First-principles data

rhombohedral Sb₂Te₃ [R3̄m] / AM05 / theoretical bandgap energy: 0.36 eV [observed: band gap = 0.3 eV (rhombohedral)]
Bi12SiO20 [I23] / HSE06, corrected for spin-orbit coupling / theoretical bandgap energy: 3.29 eV [observed: band gap = 3.25 eV (298 K)]
wurtz-stannite Cu₂CdSiS₄, single point on the r2SCAN geometry / LAK / theoretical bandgap energy: 1.69 eV [observed: band gap = 2.45 eV (wurtz-stannite, 300 K, indirect)]
tetragonal CsAuCl₃ perovskite, cell and ions relaxed in r2SCAN+rVV10 / HSE06 with spin-orbit coupling / theoretical bandgap energy: 0.97 eV
CsCu₂I₃ [Cmcm], cell and ions relaxed in r2SCAN+rVV10 / HSE06 with spin-orbit coupling / theoretical bandgap energy: 3.11 eV
EuCdGeSe₄ [Ama2] / revPBE / theoretical bandgap energy: 0.16 eV [observed: band gap = 2.25 eV]
alunite (KAl₃(SO₄)₂(OH)₆) / PBE0 / theoretical bandgap energy: 8.47 eV
BiCu3S3 [P212121] / r2SCAN, corrected for spin-orbit coupling / theoretical bandgap energy: 0.62 eV [observed: optical gap = 1.4 eV (direct forbidden Tauc fit, optical absorption)]
KFeO2 [Pbca] / PBE0 / theoretical bandgap energy: 5.53 eV
Sr(NO₃)₂ [Pa3̄] / r2SCANh / theoretical bandgap energy: 5.51 eV
Ag₂MoI₄O₁₄ [C2/c] / hybrid DFT (HSE06) / theoretical bandgap energy: 3.62 eV
mixed-valence perovskite CsAuI₃ / revTPSS / theoretical bandgap energy: 0.62 eV [observed: band gap = 1.06 eV (powder, optical absorption edge)]